DFT results

| Compound | Symmetry | Case | Method | Result | experiment |
|---|---|---|---|---|---|
| B$_{2}$CoMo$_{2}$ | Immm, no. 71 | - | DFT-r2SCAN | E$_{form}$ -0.46 eV per atom | - |
| BiTeY | P4/nmm, no. 129 | - | r2SCAN+rVV10 | total magnetic moment per atom 0.00 Bohr magnetons per atom | - |
| ZrOI2 | Immm | - | r2SCAN+rVV10 | total magnetic moment per atom 0.00 Bohr magnetons per atom | - |
| Si$_{2}$Tc$_{2}$Th | I4/mmm, no. 139 | element: Tc | PBEsol, harmonic | single-axis r.m.s. vibration amplitude of technetium at 298 K calculated with the PBEsol functional 0.077 Å | - |
| sodium tetrathiovanadate | I$\bar{4}$3m, no. 217 | - | r2SCAN+rVV10 | calculated VBM–CBM gap 1.24 eV | Na3VS4 (P-421c): optical gap = 2.1 eV (roughly, at an unstated temperature, by diffuse reflectance, on a powder) |
| zinc germanate | I$\bar{4}$2m, no. 121 | - | r2SCAN, of the electrons alone, at long wavelengths | index of refraction 1.831; n$_{max}$ − n$_{min}$ 0.014 | Zn2GeO4 (R-3): refractive index = 1.802 (at 589 nm, greatest principal value) |
| Rh$_{2}$Tc | R$\bar{3}$m, no. 166 | - | DFT-r2SCAN | atomic volume 13.8 Å3/atom | - |
| FeS$_{2}$Tl | C2/m, no. 12 | - | r2SCAN, averaged at 300 K | average effective mass of holes 1.86 m_e | - |
| MgNbNi$_{2}$Sb$_{2}$ | P$\bar{4}$m2, no. 115 | - | DFT-r2SCAN | total magnetic moment per atom 0.00 Bohr magnetons per atom | - |
| Br$_{4}$Cs$_{2}$Sr | I4/mmm, no. 139 | - | r2SCAN+rVV10 | total magnetic moment per atom 0.00 Bohr magnetons per atom | - |
| N$_{5}$Si$_{2}$Ti$_{2}$ | P$\bar{3}$m1, no. 164 | - | r2SCAN+rVV10 | D$_{calc}$ 3.90 g cm⁻³; cohesive energy E$_{c}$ 6.36 eV per atom; total density of states (TDOS) at E$_{F}$ 0.139 per eV per atom | - |
| F$_{3}$RbSZr | Pmma, no. 51 | - | DFT-HSE06 | calculated smallest direct band-gap energy E$_{g}$,dir 3.04 eV | - |
| CNb$_{2}$S$_{2}$ | R$\bar{3}$m, no. 166 | - | r2SCAN+rVV10 | spectral bandwidth of optical hyperbolicity 0.83 eV; metric chroma (C*) 6; L* colour parameter 65; a* value -3; CIE b* -6; minimum plasma energy over polarizations 1.82 eV | - |
| F$_{4}$K$_{3}$Tl | R3m, no. 160 | - | DFT-r2SCAN | hole effective mass in the heaviest direction 0.66 m_e; energy separation between the highest and second-highest valence bands at the VBM k-point 2.83 eV; minimum energy separation to the next conduction band for states near the CBM 1.09 eV; minimum splitting between the top two valence bands near the VBM 2.73 eV; heavier-carrier mean m* 0.75 m_e; average effective mass m* of the heavier charge carrier relative to that of the lighter one 1.14 | - |
| gamma-titanium monohydride | P4$_{2}$/mmc, no. 131 | - | DFT-r2SCAN | r2SCAN plasma frequency 3.27 eV; line resistivity at 8 nm linewidth and 300 K (square cross-section, r2SCAN) 22.2 uOhm cm; ρ$_{ph}$(77 K) from Ziman's formula with r2SCAN 3.57 uOhm cm; r2SCAN phonon-limited TCR at 300 K 0.38 % per K; electron momentum relaxation time at 300 K (Drude model) 14.8 fs; resistivity anisotropy ρ$_{max}$/ρ$_{min}$ (r2SCAN) 3.26 | - |
| HgIF | Pmmn | - | r2SCAN, of the electrons alone | n$_{max}$ − n$_{min}$ 0.712; index of refraction 2.231 | - |